First-principles data

At the HSE level, Tiᵢ in layered perovskite Ca₃Ti₂O₇ shows a (3+/4+) CTL above the VBM of 4.01 eV and a (3+/4+) CTL below the CBM of 0.05 eV.
At the r²SCAN level, a dilute Sn solute in orthorhombic MnAl₆ (remark: it replaces Al) shows an enthalpy of dissolution per solute atom at saturation of 0.89 eV and a ΔV on adding the solute of 7.2 Å³ per solute atom.
At the HSE level, Hᵢ in cubic BaZrO₃ shows a (-/+) CTL above the VBM of 3.99 eV and a (-/+) CTL below the CBM of 0.70 eV.
At the r2SCAN with HSE06 band edges level, Li_Sr in Sr₂ScGaS₅ (space group Cmc2₁) (4a site at x = 0, y = 0.12, z = 0, growth conditions giving the lowest defect formation energy) (remark: further charges may be stable) shows an energy of formation for net charge +1 with the electron chemical potential at the VBM of 0.72 eV and an energy of formation for net charge -1 with the electron chemical potential at the VBM of 2.08 eV.
According to r2SCAN+rVV10, the (010) face of Tl₄S₃ (space group P2₁/c) (outermost layer a half-occupied layer of Tl, subsurface S, from the bulk band edges) has a valence band maximum below the vacuum level of 4.6 eV.
At the r2SCAN with HSE06 band edges level, interstitial O in Ca5Ga6O14 (space group Cmc21) shows a (2-/-) CTL above the VBM of 2.45 eV and a (2-/-) CTL below the CBM of 2.45 eV.
At the HSE level, the (120) face of KLi₃PbO₄ (space group P1̄) (outermost layer Li, subsurface Li, Li and 3 O, from the bulk band edges) shows an electron affinity χ of 2.9 eV.
According to r²SCAN, the (101) face of BaRh₂GaGe (space group I4mm) (outermost layer a half-occupied layer of Ba, subsurface Rh and Ge) has a work function of 2.6 eV.
According to r²SCAN, the (110) face of Hf₃Ge₂ (space group P4/mbm) (outermost layer a half-occupied layer of Hf₂Ge₂, subsurface Ge) has a surface formation energy of 2.1 J/m^2.
According to r2SCAN with HSE06 band edges, Zn_In in AgZn₃InS₅ (space group P1) (at (0.5, 0.74, 0.2), Wyckoff 1a) (remark: further charges may be stable) has a no. of unpaired e⁻ (charge 0) of 1 and a no. of unpaired e⁻ (charge -1) of 0.00.
According to HSE, the (011) face of KClO₃ (space group Pnma) (outermost layer O, subsurface K, from the bulk band edges) has a valence band maximum below the vacuum level of 7.7 eV.
According to r2SCAN+rVV10, the (201̄) face of Ge₂Sb₂Te₅ (space group Cm) (outermost layer Te, subsurface Sb) has a work function of 4.8 eV. In the lab, Ge2Sb2Te5 (metastable rock salt, Fm-3m) shows a work function of 5.1 eV (film, (111) face, laser photoemission).